Calculated properties

[HSE06] monoclinic ZrF4 (P21/c, no. 14): atomic volume = 12.1 Å³ per atom [experiment: ZrF4 (P42/m): volume 12.04 Å³/atom (293 K, diffraction)]
[SevenNet-0 (machine-learned potential)] orthorhombic Zr3MoZn2 (Cmmm, no. 65): atomic volume = 18.8 Å³ per atom
[r2SCAN] monoclinic Sn2GeTe3Se (Cm, no. 8): atomic volume = 30.5 Å³ per atom
[rMS-RPBEl] tetragonal Zr5ScSn2 (I4/mmm, no. 139): atomic volume = 22.3 Å³ per atom
[SG4] tetragonal Cs2NbCl4Br2 (I4/mmm, no. 139): atomic volume = 32.3 Å³ per atom
[PBEsol] monoclinic Ti4PdCo (P2/m, no. 10) (remark: doubtful: it relaxed to a cell whose proportions differ from the given one's by over 8%): atomic volume = 14.7 Å³ per atom
[PBEsol] monoclinic Ba2SiSe4 (P21/m, no. 11): atomic volume = 29.3 Å³ per atom
[PET-OMAD-S (machine-learned potential)] triclinic Ba2Se3 (P-1, no. 2): atomic volume = 33.2 Å³ per atom
[HSE06] orthorhombic MnRe5Cd2Ge4 (Cmmm, no. 65) (remark: not the ground state): atomic volume = 17.9 Å³ per atom
[PET-MAD-S 1.6 (machine-learned potential)] tetragonal Ta2WAl (P4/mmm, no. 123): atomic volume = 16.7 Å³ per atom
[MEAM (force field)] L12 CrNi3 (Pm-3m): atomic volume = 11.1 Å³ per atom
[PBEsol] cubic Ni2SnS4 (Fd-3m, no. 227): atomic volume = 17.7 Å³ per atom
[MACE-MPA-0 (machine-learned potential)] orthorhombic Al2CoCu2 (Fmmm, no. 69): atomic volume = 12.2 Å³ per atom
[PBEsol] cubic SrTiF6 (Fm-3m, no. 225): atomic volume = 19.5 Å³ per atom
[PBEsol] YAu2Ga2 (I4/mmm): atomic volume = 19.3 Å³ per atom
[MACE-MPA-0 (machine-learned potential)] Mn2Fe2Ni (Cm): atomic volume = 11.1 Å³ per atom